Simulation summary

compound; space group; system; functional; remark; calculated min. direct gap [eV]; measured
GaAlAsSb; P3m1; -1.5% biaxial strain in the (0001) plane, other dimensions held; PBE0; doubtful: the run may have ended in a false, metastable or unconverged electronic or spin state; 0.467; -
PtZrSi; F-43m; -1.5% biaxial strain in the (001) plane; HSE03; -; 2.244; -
lanthanum triiodide; P63/m; -; revPBE; -; 2.208; -
rock-salt lead(II) sulfide; -; -; HSEsol; -; 0.637; smallest direct gap 0.41 eV (rocksalt, 300 K)
SiGe5N8; Pm; -; DFT (PBE); -; 2.548; -
Mg2Ca2OF6; Pmmn; -1% biaxial strain in the (001) plane; HSE06@PBE; -; 6.545; -
GaRbO2; Fd-3m; +2% biaxial strain in the (001) plane; HSE06@PBE; -; 4.179; -
Ru3OsP8; C2/m; -; HSEsol; -; 1.851; -
MgGeO3; R32; +1.6% biaxial strain in the (11-20) plane, other dimensions held; HSE06@PBE; -; 4.577; unstrained MgGeO3 (Pbca): optical gap 5.68 eV (polycrystal, 295 K, diffuse reflectance)
2H-CuAlO2; P63/mmc; -; HSEsol; -; 4.016; -
AlNO4; P3221; -; DFT (PBE); -; 5.816; -
SrPbTi2O6; P4/mmm; -; DFT (PBEsol); -; 2.030; -
CdS; P63mc; -; PBE0@PBE; -; 2.626; CdS (sphalerite, F-43m): band gap 2.42 eV (298 K)
WSSe; -; nanosheet, -0.75% biaxial strain in its plane; GFN1-xTB (tight binding); -; 2.231; -
rutile TiO2; P42/mnm; -; HSEsol; -; 3.270; smallest direct gap 3.2 eV (rutile)
wurtzite SiGe; -; -2.4% uniaxial strain along [0001]; HSE03; -; 0.602; -
aluminum arsenide; -; -; DFT (LDA); -; 1.546; smallest direct gap 3.13 eV (Γ point)
ScGa2N3; P3m1; on the lattice of Ga2AlN3; GW (G₀W₀@PBE); -; 3.857; -
Al2PSb; P3m1; -; HSEsol; -; 0.912; -
ZrSSe; -; sheet; DFT (LDA); -; 0.605; -
Sn3GeS2Se6; P-3m1; -; PBE+D3(BJ); doubtful: the gap is so narrow that the bands may be crossed or inverted; 0.472; -
MoWO6; P21/m; +1.5% biaxial strain in the (001) plane, other dimensions held; rev-vdW-DF2; -; 2.236; -
T1-phase sodium niobium oxide; -; -; DFT (PBE); -; 1.815; NaNbO3 (Pbcm): smallest direct gap 4.45 eV (295 K, spectroscopic ellipsometry)
CdZnLi2P2; P-4m2; -1% uniaxial strain along [100]; HSE06@PBE; -; 1.730; -